formula  space group  case  theory  remark  result  experiment
K$_{2}$MnCl$_{4}$Br$_{2}$  I4/mmm, No. 139  +1.2% [001] uniaxial strain  DFT (r2SCAN)  -  maximum spin magnetic moment on a single atom 3.076 μ_B  -
rubidium calcium hydride RbCaH$_{3}$  Pm$\bar{3}$m, No. 221  (001)-plane biaxial strain: +1.6%  TPSS  doubtful  direction-averaged hole mass m$_{h}$ (harmonic mean) 1.874 m₀  -
strontium cobalt nickel oxide SrCoNi$_{3}$O$_{8}$  R$\bar{3}$m, No. 166  -  WC  -  net magnetization 0.07 μB/atom  -
lithium tantalum oxide Li$_{7}$TaO$_{6}$  R3, No. 146  (10$\bar{1}$0)-plane biaxial strain: +1%  DFT-PBEsol  -  volume per atom 9.3 Å³ per atom  -
strontium cobalt copper germanide SrCoCuGe$_{2}$  I$\bar{4}$m2, No. 119  -  DFT-PBEsol  -  DOS within ~0.2 eV of E$_{F}$ 0.705 states/eV per atom; spin polarisation in the vicinity of the Fermi level -14.52 %; maximum spin magnetic moment on a single atom 0.505 μ_B  -
intermetallic TiRhCoTl  F$\bar{4}$3m, No. 216  -  DFT-PBEsol  -  lowest optical phonon frequency at Γ (imaginary shown as negative) 165.3 cm^-1  -
intermetallic Gd$_{3}$Pb$_{7}$  Cmmm, No. 65  constrained to the Gd$_{3}$Sn$_{7}$ lattice  DFT (r2SCAN)  -  net magnetization 2.13 μB/atom  -
CsKVF$_{2}$Br$_{4}$  I$\bar{4}$m2, No. 119  -  DFT-PBEsol  doubtful  m$_{e}$* 7.47 m₀  -
kesterite Cu2CdSnSe4  I-4  -  DFT (r2SCAN)  -  formation energy per atom -0.45 eV atom⁻¹  -
intermetallic Ni$_{5}$AuIn$_{2}$  I4/mmm, No. 139  -  optB88-vdW  -  DOS within ~0.2 eV of E$_{F}$ 0.942 states/eV per atom; maximum spin magnetic moment on a single atom 0.122 μ_B  -
Sr3V2O8  C2  +1.6% biaxial strain in the (001) plane, other dimensions held  SOGGA11  doubtful  m$_{e}$* 2.59 m₀  -
vanadium selenide VSe  P6$_{3}$/mmc, No. 194  -  LDA (VWN)  not the ground state  DOS within ~0.2 eV of E$_{F}$ 1.192 states/eV per atom; average Fermi velocity 2.101 10⁵ m/s; spin polarisation in the vicinity of the Fermi level 63.50 %; maximum spin magnetic moment on a single atom 2.124 μ_B  -
barium copper selenide BaCu$_{2}$Se$_{2}$  Pnma, No. 62  (001)-plane biaxial strain: -1.2%  DFT (r2SCAN)  -  a 9.472 Å; b-axis length 4.146 Å; c-axis lattice parameter 10.88 Å; mass per unit volume 6.568 g/cm3; average nearest-neighbor distance 2.610 Å; minimum first-shell coordination distance d$_{min}$ of Cu 2.430 Å  BaCu2Se2 (Pnma): a = 9.595, b = 4.208, c = 10.773 Å (diffraction, on the paper's own axes)
Pb2Si7C  R3m  -  DFT-PBEsol  -  DOS within ~0.2 eV of E$_{F}$ 0.139 states/eV per atom  -
Cs2PbHgCl6  Fm-3m  -1.2% uniaxial strain along [111]  DFT-PBEsol  -  volume per atom 32.0 Å³ per atom  -
LaCuV$_{2}$O$_{7}$Cl  P4/mmm, No. 123  constrained to the LaCuTa$_{2}$O$_{7}$Cl lattice  hybrid DFT (HSE06)  -  maximum spin magnetic moment on a single atom 0.771 μ_B  -
intermetallic NbW$_{2}$Mo$_{8}$  C2/m, No. 12  -  SevenNet-0 (machine-learned potential)  -  volume per atom 16.2 Å³ per atom  -
iridium thallium bismuth oxide IrTl$_{2}$BiO$_{8}$  Cmmm, No. 65  -  AM05  doubtful: it includes the strain energy of another functional's geometry  formation energy per atom -0.67 eV atom⁻¹  -
C$_{7}$BrF$_{4}$N  Pna2$_{1}$, No. 33  external pressure of 1 GPa  rVV10  -  direction-averaged hole mass m$_{h}$ (harmonic mean) 2.885 m₀  -
ordered Sn$_{2.5}$Si$_{0.5}$C$_{2}$  Cm, No. 8  -  optB88-vdW  -  formation energy per atom 0.72 eV atom⁻¹  -
ordered CdSn$_{0.5}$Ge$_{0.5}$P$_{2}$  Aem2, No. 39  -  DFT-PBEsol  -  volume per atom 23.7 Å³ per atom  -
C$_{13}$H$_{6}$S$_{12}$  P$\bar{1}$, No. 2  -  HSE12  -  calculated band gap 2.25 eV  -
intermetallic Re$_{2}$IrNi$_{3}$Ga$_{2}$  P$\bar{4}$m2, No. 115  -  BEEF-vdW  -  DOS within ~0.2 eV of E$_{F}$ 1.045 states/eV per atom  -
C$_{4}$H$_{10}$Br$_{2}$CuN$_{10}$  P$\bar{1}$, No. 2  external pressure of 4 GPa  HSEsol  doubtful  m$_{e}$* 5.32 m₀  -